DFT results

formula & space group & experiment & functional & volume [Å³/atom] \\
\hline
Al$_2$InGaTe$_4$ & No. 23 & - & PBE & 30 \\
Nb$_2$WCrN$_2$ & No. 99 & - & r2SCAN & 12 \\
SiS$_2$ & No. 205 & SiS2 (I-42d): volume = 21.34 Å³/atom (diffraction) & PET-OMat-S+D3(BJ) (machine-learned potential) & 15 \\
AuGe2 & Fm-3m & - & PBEsol & 20 \\
GeSi3C3Sn & P3m1 & - & PET-OMat-S (machine-learned potential) & 14 \\
ThS3 & P21/m & - & MACE-MPA-0+D3(BJ) (machine-learned potential) & 24 \\
luzonite-type InGa$_3$P$_4$ & - & - & PBEsol & 21 \\
ZnSb2 & Pa-3 & - & LDA & 23 \\
Ga$_2$AlPAs$_2$ & No. 119 & - & PET-OMAD-S (machine-learned potential) & 22 \\
BaSrAu$_4$O$_8$ & No. 82 & - & PBE+D3 & 15 \\
Mo$_3$Al & No. 71 & - & EAM (force field) & 16 \\
CoNiSi$_4$ & No. 123 & - & PBEsol & 13 \\
cotunnite-type BaH$_2$ & - & volume = 18.54 Å³/atom (diffraction) & r2SCAN & 18 \\
Zr12MnNiTe4 & P-62m & - & r2SCAN & 21 \\
CoB & No. 63 & CoB (Pnma): volume = 7.86 Å³/atom (diffraction) & PBEsol & 8 \\
ZnTe & - & volume = 28.22 Å³/atom (diffraction) & PBEsol & 28 \\
alpha-quartz SiO2 & P3221 & volume = 12.55 Å³/atom (diffraction) & PBE & 13 \\
CsKPtCl$_3$Br$_3$ & No. 160 & - & PET-OMAD-S (machine-learned potential) & 30 \\
AuNiPdSn & No. 156 & - & SevenNet-0 (machine-learned potential) & 19 \\
Ga$_2$S$_2$Se & No. 9 & - & MACE-MPA-0 (machine-learned potential) & 24 \\
NbMnGe & No. 189 & volume = 14.94 Å³/atom (diffraction) & MACE-MPA-0 (machine-learned potential) & 15 \\
SnGeO$_4$ & No. 14 & - & revPBE & 12 \\
In$_2$TeSe & No. 160 & - & PET-OMAD-S+D3(BJ) (machine-learned potential) & 30 \\
Ga$_4$PAs$_2$Sb & No. 111 & - & PBE & 24 \\
Au$_5$Sb & No. 155 & - & PBEsol & 18 \\
Cd$_5$ZnSe$_3$Te$_3$ & No. 8 & - & PBEsol & 30 \\
Ti$_2$NbSnS$_8$ & No. 2 & - & PBE+D3(BJ) & 20 \\
YNbO4 & P21 & YNbO4 (C2/c): volume = 12.22 Å³/atom (diffraction) & r2SCAN+D3(BJ)-ATM & 12 \\
In$_5$GaN$_6$ & No. 157 & - & PET-OMAD-S (machine-learned potential) & 15 \\
CdMgO2 & R-3m & - & r2SCAN & 11 \\
Nb$_2$O$_5$ & No. 10 & Nb2O5 (C2/c): volume = 11.91 Å³/atom (diffraction) & SevenNet-l3i5 (machine-learned potential) & 14 \\
CoSn2 & I4/mcm & volume = 18.42 Å³/atom (diffraction) & MACE-MPA-0 (machine-learned potential) & 19 \\